compound	space group	case	functional	remark	result	experiment
YTa3N6	P21/m	-	r2SCAN	-	density 10.47 g/cc; decomposition energy ΔE_d (compound minus competing phases) 58 meV/atom; cohesive energy 7.05 eV/atom	-
Cs3MnH5	I4/mcm	gap: own, wavelength: 365, period: 100, width: 30, height: 150	Meep, on r²SCAN	-	polarization extinction ratio (PER) of the wire grid at 365 nm 2.8 dB; WGP transmittance at 365 nm 86 %	-
SrLaMgNbO6	Pc	-	r2SCAN	-	K_0 148 GPa	-
AsBiCoO5	P-1	-	r²SCAN+U	-	min. optical phonon freq. 62 cm⁻¹	-
CDy3S2	Immm	-	r2SCAN	-	heat of formation -1.82 eV/atom	-
Rh3Si2Y	Imma	-	r2SCAN	-	K_0 188 GPa	-
CuCr2O4	I41/amd	-	HSE06	-	theoretical band gap 2.23 eV	-
Al9Ni4Sc11	Cmmm	-	r2SCAN	-	total magnetic moment per atom 0.00 μ_B/atom	-
CoNi6Al	Fm-3m	double counting: fixed, bands: r2scan, kelvin: 600	r²SCAN+DMFT at 600 K with a fixed double counting	-	resistivity change with the assumed scattering rate scaled by 0.1 42 %; κ_e(600 K) from paramagnetic DMFT 40.7 W/(m·K)	-
LiMg2InTe4	I-42m	-	r²SCAN+rVV10	-	density 4.27 g/cc; decomposition energy ΔE_d (compound minus competing phases) 3 meV/atom; cohesive energy 3.12 eV/atom	-
Cu2RbS4Ta	Ama2	-	r2SCAN	-	largest principal value of the r2SCAN BTE lattice thermal conductivity tensor at room temperature 1.30 W/(m·K); isotope-pure κ_ph at room temperature, averaged over directions (BTE, r2SCAN) 0.73 W/(m·K); proportion of heat-carrying phonon scattering due to four-phonon interactions in an r2SCAN BTE calculation at room temperature 27.2 %; phonon mean free path at 50% cumulative lattice thermal conductivity at room temperature (BTE, r2SCAN) 14.5 nm; lattice thermal conductivity along the a axis at room temperature from the Boltzmann transport equation with r2SCAN 0.60 W/(m·K); b-axis lattice thermal conductivity at room temperature from the Boltzmann transport equation with r2SCAN 0.27 W/(m·K)	-
PdSbZr	Pnma	-	r2SCAN	-	density 8.97 g/cc; decomposition energy ΔE_d (compound minus competing phases) 29 meV/atom; cohesive energy 4.92 eV/atom; N(E_F) 0.41 per eV per atom	-
As2Se3	Pnma	-	AMSET without the carriers' screening of phonons (r²SCAN's bands fitted to HSE06's, with spin-orbit coupling)	-	Seebeck coefficient calculated with AMSET at 600 K and an electron concentration of 10¹⁹ cm⁻³ -364 μV/K; polar optical phonon scattering rate of electrons in the pure crystal at 600 K 149.5 per ps	-
SrY2Si3O10	P-1	-	r²SCAN+rVV10	-	V/N 12.7 Å^3/atom	volume 12.83 Å³/atom (diffraction)
STe4Zn5	Imm2	(100) slab	r²SCAN+rVV10	-	ionization energy 5.56 eV	-
BiMg2N	Cmcm	-	r2SCAN	-	total magnetic moment per atom 0.00 μ_B/atom	-
Ba3CaSi8	R32	(11-20) slab	r2SCAN	-	surface energy γ 0.75 J/m²	-
HgSSn	Cmme	-	r²SCAN+rVV10, from the optical spectrum	-	Drude plasma energy ħω_p 4.09 eV	-
WAl5	P6322	(11-20) surface	r2SCAN	-	vacuum work function 4.25 eV	-
L12 Pd3Sn	Pm-3m	element: Pd	r²SCAN, harmonic	-	r2SCAN frequency of the lowest optical mode at Γ (negative values denote imaginary frequencies) 105 cm⁻¹; largest vibrational wavenumber at the Brillouin-zone centre (r2SCAN, LO shift omitted) 198 cm⁻¹; DFT (r2SCAN) frequency of the lowest-lying period-doubling lattice mode (imaginary taken as negative) 36 cm⁻¹; phonon ω_min (r2SCAN, negative if imaginary, else 0) 0 cm⁻¹; maximum phonon wavenumber at the r2SCAN level 209 cm⁻¹; average phonon frequency (r2SCAN) 125 cm⁻¹	-
wurtzite-stannite Ag2HgS4Sn	-	(110) slab	r²SCAN+rVV10	perhaps lowered by a distortion	surface energy γ 0.31 J/m²	-
As2CsTe4	P-1	(010) slab	r²SCAN+rVV10	-	ionization energy 4.08 eV	-
CaZnSe2	Pmn21	(111) surface	r²SCAN+rVV10	-	surface energy γ 0.58 J/m²	-
MgCdTe2	P-4m2	-	r²SCAN+rVV10	-	lattice thermal conductivity along the a axis at room temperature from the Boltzmann transport equation with r2SCAN 5.51 W/(m·K); b-axis lattice thermal conductivity at room temperature from the Boltzmann transport equation with r2SCAN 5.51 W/(m·K); c-axis lattice thermal conductivity at room temperature from the Boltzmann transport equation with r2SCAN 4.85 W/(m·K); phonon mean free path at 50% cumulative lattice thermal conductivity at room temperature (BTE, r2SCAN) 110.6 nm; isotope-pure κ_ph at room temperature, averaged over directions (BTE, r2SCAN) 5.40 W/(m·K); proportion of heat-carrying phonon scattering due to four-phonon interactions in an r2SCAN BTE calculation at room temperature 24.0 %	-